{"formula": "KSi₃As₃", "sg": "Cmc2₁", "xc": "HSE06", "computed band gap [eV]": 1.68}
{"formula": "calcite-type ScBO₃", "case": "temperature: 300", "expt.": "thermal conductivity = 23 W/(m K) (along c, 300 K, absolute steady-state longitudinal heat flow)", "xc": "r2SCAN", "phonon thermal conductivity κ_ph in the direction where it is highest, from the Boltzmann equation with r2SCAN at 300 K [W/(m·K)]": 18.31, "average LTC at 300 K excluding isotope scattering, from r2SCAN Boltzmann transport calculations [W/(m·K)]": 18.11, "four-phonon scattering fraction for heat-carrying modes at 300 K from the Boltzmann transport equation with r2SCAN [%]": 4.8, "phonon mean free path at which the normalized cumulative κ_L reaches 0.5 (BTE with r2SCAN, T = 300 K) [nm]": 33.0, "lattice thermal conductivity along the a axis at 300 K from the Boltzmann transport equation with r2SCAN [W/(m·K)]": 18.31, "lattice contribution to the thermal conductivity along b at 300 K (Boltzmann transport, r2SCAN meta-GGA) [W/(m·K)]": 18.31}
{"formula": "LiCaPO₄", "sg": "P31c", "xc": "PBEsol", "incompressibility [GPa]": 66}
{"formula": "B₂O₃", "sg": "P3₁21", "case": "temperature: 300", "expt.": "B2O3 (amorphous): thermal conductivity = 0.58 W/(m K) (300 K)", "xc": "Boltzmann equation in PET-MAD, on a structure that the potential relaxed and DFT didn't", "isotropic average of the lattice thermal conductivity κ_l at 300 K from MLP-based BTE calculations [W/(m·K)]": 8.16, "lattice thermal conductivity along the most conductive direction at 300 K from the Boltzmann transport equation with a machine-learned potential [W/(m·K)]": 9.74, "lowest directional lattice thermal conductivity at 300 K from the Boltzmann transport equation with a machine-learning interatomic potential [W/(m·K)]": 5.00, "ratio of largest to smallest principal lattice thermal conductivity at 300 K from the phonon Boltzmann equation with a machine-learnt potential": 1.95, "direction-averaged LTC in the isotopically pure limit at 300 K (MLP-based phonon BTE) [W/(m·K)]": 8.52, "average phonon linewidth-to-frequency ratio at 300 K from the Boltzmann transport equation with a machine-learned interatomic potential [%]": 1.24}
{"formula": "LiMgMn₂GeAs", "sg": "P4/nmm", "xc": "r2SCAN+DMFT at 600 K with no U on the anions and a fixed double counting, paramagnetic, from the conductivity under 0.5 eV", "plasma energy from the DMFT conductivity integrated up to 0.5 eV [eV]": 2.26}
{"formula": "TiV₃C₄", "sg": "R-3m", "case": "spin-orbit: if heavy", "xc": "anisotropic Eliashberg theory in r2SCAN", "anisotropic Migdal–Eliashberg critical temperature T_c (r²SCAN, SOC-corrected where applicable) [K]": 16.7}
{"formula": "SbS₂", "sg": "C2/m", "xc": "r2SCAN+rVV10", "minimum optical vibrational frequency [cm-1]": 22, "highest Γ-point phonon frequency including LO–TO splitting [cm-1]": 482}
{"formula": "Pd₇AuGe", "sg": "Imm2", "xc": "PBEsol", "magnetic moment [μ_B/atom]": 0.00}